DFT results

ordered PtS0.75Se1.25 (P3m1), I_S center (site 1 of 3), 1/9 substitution by r²SCAN → mean density of states in a window of roughly ±0.4 eV centred on EF 0.240 states/eV per atom
hexagonal nickel monotelluride(11-20), 4.0 Å thick by PET-OMat-S (machine-learned potential) → specific surface energy 0.32 J m⁻²
MgCdZn4O6 (P2/m), neutral Cd_Zn center (site 2 of 2), 24-atom supercell, referenced to the pure elements by PBEsol → ΔEf 1.30 eV
HfTiN2 (P4/mmm), (110) surface, 8.8 Å film by PBEsol → mean density of states in a window of roughly ±0.2 eV centred on EF 0.451 states/eV per atom
LuOs3B2 (P6/mmm), Ru substituting for Os, 1 in 18 by r²SCAN → mean density of states in a window of roughly ±0.4 eV centred on EF 0.554 states/eV per atom
LiCd, (111) slab, approx. thickness 8 Å, In instead of the outermost Cd by PBEsol → work function Φ 4.26 eV
rock-salt magnesium monosulfide by PET-OMAD-S (machine-learned potential) → volume per atom 17.4 Å³ per atom; vs measured: volume 17.61 Å³/atom (diffraction)
ordered Hf0.5Ti0.5O2(100) (P-42_1m), 4.8 Å thick by PBE → electron affinity (EA) 4.22 eV
PtNi3Al4 (P4/mmm) by PBE → lattice constant a 2.913 Å, unit-cell parameter c 12.04 Å, calculated density 7.787 g/cm³, average nearest-neighbor distance ⟨dNN⟩ 2.532 Å, mean interatomic distance between nickel and its 8 nearest neighbouring atoms 2.512 Å
ordered GaSe0.5S0.5 (P-3m1) by PBE+D3(BJ) → lattice constant a 3.680 Å, unit-cell parameter c 15.66 Å, calculated density 4.529 g/cm³, average nearest-neighbor distance ⟨dNN⟩ 2.408 Å, average layer spacing d_avg 7.831 Å
ordered Sn0.75Ge0.25O (P2_1), two-dimensional structure, 1L nanosheet by LDA (remark: doubtful: it includes the strain energy of another functional's geometry) → ΔEf -1.32 eV/atom
titanium monosulphide (P-6m2) by PBE (remark: doubtful: it includes the strain energy of another functional's geometry) → ΔEf -1.46 eV/atom; vs measured: TiS (NiAs type, P63/mmc): formation enthalpy -271.96 kJ/mol, or -1.4093 eV/atom (298 K)
MgAl4(10-11) (R-3m), 7.6 Å thick by LDA → work function Φ 3.82 eV
TaNbC (P3m1) by r²SCAN → lattice constant a 3.123 Å, unit-cell parameter c 4.965 Å
MnZnSe2 (P-3m1) by PBEsol → lowest Γ-point phonon frequency excluding acoustic modes (imaginary reported as negative) 83.60 cm^-1
HfTaSe4 (P2/m), two-dimensional structure, 1L nanosheet by rev-vdW-DF2 → mean density of states in a window of roughly ±0.2 eV centred on EF 0.371 states/eV per atom